First-principles data

| Crystal | Symmetry | System | Functional | Ionization potential [eV] | observed |
|---|---|---|---|---|---|
| MgZnBrCl3 | - | sheet | HSE03 | 8.2 | - |
| Al4As2PSb | - | slab cut parallel to the (11-20) plane, slab thickness of about 8 Å, indexed in the ordered cell, Sb atoms nearest the surface replaced with Bi | PBE+D4 | 5.1 | - |
| zinc-blende AlP | F-43m | (110) surface, 13.6 Å film | PW91 | 5.8 | - |
| Al2AsSb (100) surface | P-4m2 | 19.1 Å slab | HSEsol | 5.4 | - |
| AgCl (10-10) surface | P6_3mc | 14.6 Å slab | GGA-PBEsol | 6.4 | AgCl (Fm-3m): ionisation energy 6 eV (photoemission threshold) |
| GaAlNAs | P3m1 | (11-20) surface, 5.3 Å film | LDA | 5.1 | - |
| hexagonal-diamond Ge (11-20) surface | P6_3/mmc | 8.0 Å film with H-terminated surfaces | PBE+rVV10L | 4.7 | - |
| SrCdZnAs2 | P3m1 | (11-20) surface, 6.5 Å film | GGA-PBEsol | 3.9 | - |
| beta-BrHfN | R-3m | 2D sheet, 3 ML | PBE+D3(BJ) | 6.1 | - |
| AlInN5Sc3 (010) surface | Cm | 8.9 Å slab | r²SCAN | 4.2 | - |
| rock-salt SeSn (001) surface | Fm-3m | 6.0 Å slab | GGA-PBEsol | 4.2 | SeSn (orthorhombic (GeS-type, Pnma)): ionisation energy 4.92 eV ((100) face, XPS secondary cut-off) |
| zinc-blende AlAs (110) surface | F-43m | 6.1 Å slab | HSEsol | 5.9 | AlAs (F-43m): ionisation energy 6 eV |